monoclinic Sc6Zn6SnSi2 in #12 / SevenNet-l3i5 (machine-learned potential) / mean atomic volume: 17.6 Å3/atom
monoclinic C6N6O3 in #14 / HSE06+D3(BJ) / lowest zone-center optical phonon frequency (negative if imaginary): 22.42 cm⁻¹
SrNiS3 in P63/mmc / DFT (LDA) / density of states within about 0.2 eV of the Fermi energy: 0.375 states/eV per atom
hexagonal Ta2GaSi in #194 / DFT (r2SCAN) / a: 3.545 angstrom / unit-cell parameter c: 12.80 angstrom / ρ: 10.96 g/cm3 / average distance from each atom to its closest neighbor: 2.547 angstrom
tetragonal TiCo2Sn in #123, -0.5% biaxial strain in the (001) plane / DFT-PBEsol / density of states within about 0.2 eV of the Fermi energy: 0.784 states/eV per atom / mean Fermi speed: 1.951 10⁵ m/s / spin polarisation in the vicinity of the Fermi level: -29.19 % / maximum site-projected spin moment: 0.731 Bohr magnetons / strain-induced change in total energy: 0.617 meV/atom / half-trace of the in-plane stress tensor (compression negative): -1.505 GPa; vs observed: unstrained TiCo2Sn (Fm-3m): ordered moment = 1.03 μB (for Co, Moment per Co)
bcc aluminium, at 10 GPa / DFT-PBEsol / mean atomic volume: 14.9 Å3/atom; vs observed: Al (Fm-3m) at ambient pressure: volume = 16.41 Å³/atom (diffraction)
trigonal CoNi3Sn2 in #164, -3.6% biaxial strain in the (0001) plane, other dimensions held / DFT (r2SCAN) / computed electronic band gap: 0.00 eV
CuAg3Hg2Si2S8 in P1, at 0.5 GPa / hybrid DFT (HSE06) / a: 6.524 angstrom / lattice constant b: 6.882 angstrom / unit-cell parameter c: 7.690 angstrom / ρ: 5.295 g/cm3 / average distance from each atom to its closest neighbor: 2.266 angstrom / minimum distance from Si to its nearest neighbors: 2.111 angstrom
AgSc2CSn in P4/mmm / DFT (r2SCAN) / density of states within about 0.2 eV of the Fermi energy: 0.360 states/eV per atom / GH: 58.77 GPa / aggregate Young's modulus Y (VRH): 148.1 GPa / C11: 210.0 GPa / C12: 50.99 GPa / C13: 56.97 GPa
monoclinic BaSrAl2F10 in #5, on the lattice of BaSrGa2F10 / hybrid DFT (HSE06) / average distance from each atom to its closest neighbor: 1.925 angstrom / average Al-site bond length (6 nearest neighbors): 1.865 angstrom
KScS2 in C2 / DFT (r2SCAN) / ρ: 1.740 g/cm3 / average distance from each atom to its closest neighbor: 2.611 angstrom / a: 12.94 angstrom / lattice constant b: 6.938 angstrom / unit-cell parameter c: 6.580 angstrom / lattice angle β of the conventional cell: 106.7 degrees
tetragonal Cd2Sn2Se3Te in #99 / hybrid DFT (HSE06) / computed electronic band gap: 0.00 eV
rhombohedral AlFeO3 in #167 / DFT (r2SCAN) / heat of formation: -2.21 eV per atom
monoclinic K2AuCuTe2 in #12 / DFT (r2SCAN) / heat of formation: -0.73 eV per atom
tetragonal Li10SiP2Se12 in #105 / r2SCAN+D3(BJ) / mean atomic volume: 21.6 Å3/atom
tetragonal ordered In0.75Ga0.25As in #139, at 1.5 GPa / DFT (r2SCAN) / (V − V0)/V0: -1.918 %
monoclinic benzene (C6H6), +3% biaxial strain in the (001) plane / r2SCAN+D3(BJ)-ATM / mean atomic volume: 9.6 Å3/atom; vs observed: unstrained C6H6 (P21/c): volume = 9.30 Å³/atom (298 K, diffraction)
C20H8F2Mn2O8S2 in P-1 / r2SCAN+rVV10 / heat of formation: -0.47 eV per atom
monoclinic MoPdS4 in #14 / DFT (r2SCAN) / mean atomic volume: 16.7 Å3/atom
cubic LaGa2 in #227 / hybrid DFT (HSE06) / density of states within about 0.2 eV of the Fermi energy: 0.507 states/eV per atom
trigonal Ti2RhCu3Al2 in #156 / hybrid DFT (HSE06) / computed electronic band gap: 0.00 eV
monoclinic CsAuTeSe2 in #15 / OFR2 / heat of formation: -0.52 eV per atom
Co4Si in I4/m, spins alternating (001) planes / DFT-PBEsol / computed electronic band gap: 0.00 eV
rhombohedral Sc3Y2Ga2N7 in #160, at 3 GPa / DFT (r2SCAN) / a: 3.221 angstrom / unit-cell parameter c: 54.17 angstrom / ρ: 5.630 g/cm3 / average distance from each atom to its closest neighbor: 2.241 angstrom / minimum distance from Y to its nearest neighbors: 2.339 angstrom / first-shell Y bond distance (max.): 2.364 angstrom
ScNi2 in Fd-3m / AM05 / density of states within about 0.2 eV of the Fermi energy: 0.707 states/eV per atom
tetragonal Ba2GdSbO6 in #123, P4/mmm order with 67% unlike pairs / DD-r2SCANH / maximum site-projected spin moment: 6.789 Bohr magnetons
orthorhombic AlBN2 in #25, at 6 GPa / DFT (LDA) / direction-averaged hole mass mh (harmonic mean): 1.164 m_0
Ga2Mg5Bi in I4/mmm, -0.8% biaxial strain in the (001) plane / DFT (r2SCAN) / perpendicular strain ε⊥ along the (001) normal: 0.651 %
NbTe2 in P-6m2, -3% uniaxial strain along [1-100] / HISS / computed electronic band gap: 0.00 eV; vs observed: unstrained NbTe2 (C2/m): band gap = 0 eV (a metal, no gap)
hexagonal Lu6PdIn2 in #189, on the lattice of Y6PdIn2 / LAK / density of states within about 0.2 eV of the Fermi energy: 0.992 states/eV per atom
tetragonal Mg3Ag2P2Se in #123 / DFT-PBEsol / density of states within about 0.2 eV of the Fermi energy: 0.384 states/eV per atom
triclinic CdAuF5 in #2 / DFT (r2SCAN) / mean atomic volume: 16.1 Å3/atom